Computed values

Within r2SCAN, half-Heusler TiIrAs is found to have a V/N of 17.1 Å³ per atom.
rhombohedral hafnium carbide (Hf2C) [#166] was studied in AM05, where its V/N equals 15.9 Å³ per atom.
Within PET-OMat-S (machine-learned potential), rhombohedral Al7 As6 N1 [#160] is found to have a V/N of 21.6 Å³ per atom.
Al4PAsSb2 [Cm] was studied in HSE06, where its V/N equals 25.3 Å³ per atom.
monoclinic S2 Sb1 [#12] was studied in r²SCAN+D3(BJ), where its V/N equals 23.2 Å³ per atom.
Within PET-OMat-S (machine-learned potential), monoclinic intermetallic Ta2Fe2MoNi [#12] is found to have a V/N of 13.9 Å³ per atom.
MgScZn [P-62m] was studied in PBEsol, where its V/N equals 19.3 Å³ per atom.
In the lab, TiPdGe (P-62m) shows a volume of 15.52 Å³/atom (293 K, diffraction). Within PBEsol, hexagonal titanium palladium germanide (TiPdGe) [#194] is found to have a V/N of 15.0 Å³ per atom.
orthorhombic intermetallic PbSn [#53] was studied in HISS, where its V/N equals 37.5 Å³ per atom.
Within r2SCAN, orthorhombic intermetallic La2RuPd [#38] is found to have a V/N of 24.4 Å³ per atom.
rhombohedral Al2 Ge1 O6 Zn1 [#146] was studied in optB86b-vdW, where its V/N equals 9.3 Å³ per atom.
In5As2Sb3 [Imm2] was studied in r2SCAN, where its V/N equals 32.4 Å³ per atom.
Within PBEsol, monoclinic Mg4 Nb1 O2 S3 [#8] is found to have a V/N of 14.4 Å³ per atom.
tetragonal zirconium titanium platinum silicide (ZrTiPt2Si2) [#115] was studied in r2SCAN, where its V/N equals 17.9 Å³ per atom.
anti-K2NiF4-type Ca4Bi2O was studied in PBEsol, where its V/N equals 25.8 Å³ per atom.
In experiments on WB (I41/amd), the volume is 10.27 Å³/atom (diffraction). Within LDA, beta-WB [Cmcm] is found to have a V/N of 10.2 Å³ per atom.